Calculated properties

formula, space group, theory, volume per atom [Å³/atom], observed
BeZn4Se3Te2, Imm2, HSE06, 24, -
La2MgO4, Cmce, HSE06, 14, -
Br3FeTl, Pnma, SevenNet-0 (machine-learned potential), 29, -
TiNbSi, Ima2, PBEsol, 15, -
ordered Hf0.5Ti1.5Sn, Amm2, PET-OMAD-S (machine-learned potential), 19, -
Cs5CuSb2, R-3m, SevenNet-0 (machine-learned potential), 47, -
D1a Ni4W, -, PET-OMat-S (machine-learned potential), 12, volume 11.67 Å³/atom (diffraction)
Cl2Rb, I4/mmm, LDA, 31, -
GeO4Zr, I41/amd, HSE06, 12, GeO4Zr (I41/a): volume 10.41 Å³/atom (diffraction)
AsBa2HgP, Cmc21, HSE06, 32, -
ZrInSn, Cmcm, PBEsol, 22, -
W2PdPt5, C222, r2SCAN, 15, -
Co2HfSi2V, Pmn21, PBEsol, 13, -
Al4As2BPSb2, Pm, r2SCAN, 23, -
Au9Mg2, C2/m, PBEsol, 17, -
Au4Ba3Pd4Pt, P2, HSE06, 22, -
In8Si3GeO4, C2, SevenNet-l3i5 (machine-learned potential), 23, -
AuCu5, Cmmm, r²SCAN+SOC, 12, -
Co2Ni5Pt2, C2/m, PBEsol, 12, -
AgAlSe4Sn, Imma, PBEsol, 24, -
orthorhombic GdO3Sc, -, r2SCAN, 13, volume 12.47 Å³/atom (diffraction)
AgInMg2Se4, I-42m, PBEsol, 27, -
Ce2Cu2In, P4/mbm, PBEsol, 21, -
MoSe2Te2V, Pm, rVV10, 24, -